CoNi3 [C2/m] was studied in DFT (PBEsol), where its atomic volume equals 10.4 A^3/atom.

Within vdW-DF3-opt2, Al3Cu2Ir2Pt [Cmm2] is found to have a mean density of states in a window of roughly ±0.2 eV centred on EF of 0.351 states/eV per atom.

Within HSE06 hybrid DFT, KNaLiVSe4 [I-4] is found to have an atomic volume of 27.7 A^3/atom.

Al2GaN4Sc [P4mm] (pressure: 2 GPa) was studied in DFT (PBEsol), where its atomic volume equals 9.3 A^3/atom.

Cu2P [Fm-3m] was studied in HSE06 hybrid DFT, where its mean density of states in a window of roughly ±0.2 eV centred on EF equals 0.308 states/eV per atom and its avg. Fermi velocity vF equals 9.830 10⁵ m/s.

Within SevenNet-0 (machine-learned potential), FLaO3Se [P-1] (-1.5% [001] uniaxial strain) is found to have a strain energy Es of 1.760 meV atom⁻¹ and a longitudinal stress in uniaxial tension (+) or compression (−) of -1.929 GPa.

BaMgAgGe2 [I-4m2] was studied in HISS+SOC, where its calculated band gap equals 0.00 eV.

Ca2NbO6Sc [Fm-3m] was studied in DFT (PBEsol), where its heat of formation equals -3.08 eV per atom.

CN4Nb3Ta2 [P3m1] was studied in MACE-MPA-0 (machine-learned potential) (remark: without LO-TO splitting), where its top zone-centre optical mode equals 532 1/cm.

Within SevenNet-0+D3(BJ) (machine-learned potential), lutetium oxide [Pnma] is found to have an atomic volume of 11.6 A^3/atom. In the lab, Lu2O3 (I213) shows a volume of 14.02 Å³/atom (diffraction).

Within r2SCAN+D3(BJ)-ATM, Hf2SnTiO8 [Cmm2] is found to have a lowest zone-centre optic mode frequency (negative when imaginary) of 92.67 1/cm, a mean high-frequency relative permittivity of 4.808 and a n∞ (orientational average) of 2.193.

Cu3NiY4 [P4/mmm] was studied in PET-OMat-S (machine-learned potential) (remark: without LO-TO splitting), where its top zone-centre optical mode equals 165 1/cm.

Within r2SCAN meta-GGA, Ag4Hf3Sc [I4mm] (remark: without LO-TO splitting) is found to have a top zone-centre optical mode of 233 1/cm.

BK3O3 [P63/m] (constrained to the Tl3BO3 lattice) was studied in HISS, where its calculated band gap equals 3.04 eV.

Within DFT (PBEsol), AuBaGa2Mg [Imm2] is found to have an atomic volume of 23.0 A^3/atom.

Ca3Y [Pm-3m] was studied in WC, where its atomic volume equals 37.1 A^3/atom.

Within vdW-DF3-opt1, Sn3Ge2S10 [P-3m1] is found to have an atomic volume of 21.3 A^3/atom.

PbS4Zn3 [I-42m] was studied in DFT (PBEsol), where its heat of formation equals -0.63 eV per atom.

Within HSE06 hybrid DFT, titanium trialuminide [Fmmm] is found to have an atomic volume of 15.7 A^3/atom.

BeGeK2Te4 [I-4] (+3% (001) biaxial strain) was studied in DFT (PBEsol), where its atomic volume equals 33.3 A^3/atom.

Within HSE06 hybrid DFT, Ag4V [C2/m] is found to have an atomic volume of 17.6 A^3/atom.

Ga2Sb [P63/mmc] (+2.4% strain along the [0001] axis, no transverse cell relaxation) was studied in HSE06 hybrid DFT (remark: doubtful), where its strain energy Es equals 4.434 meV atom⁻¹.

Al2As3GaInP [Pm] was studied in AM05, where its atomic volume equals 23.5 A^3/atom.

Ba2LuO6P [Fm-3m] was studied in DFT-LDA, where its orientationally averaged effective hole mass (harmonic average) equals 1.783 mₑ.